Simulation summary

r2SCAN predicts that marcasite OsN2 has a mean atomic volume of 9.1 Å³ per atom.
In the lab, Al2Th (P6/mmm) shows a volume of 23.13 Å³/atom (diffraction). r²SCAN+rVV10 predicts that AlB2-type Al2Th has a mean atomic volume of 23.3 Å³ per atom.